DFT results

LDA gives a (11-20)-oriented surface of Hg4ZnTe5 (R3m) (9.1 Å thick) an electron affinity of 4.24 eV.
PBEsol predicts that Cu2Sb-type MnAlGe (P4/nmm) has a near-Fermi-level density of states (DOS, window half-width ≈ 0.4 eV) of 0.564 states/eV per atom, a spin polarisation near the Fermi level of -38.67 % and a max. atomic spin moment m_s of 1.809 Bohr magnetons. Measurements on it find an ordered moment of 1.4 μB (powder, for Mn, neutron diffraction).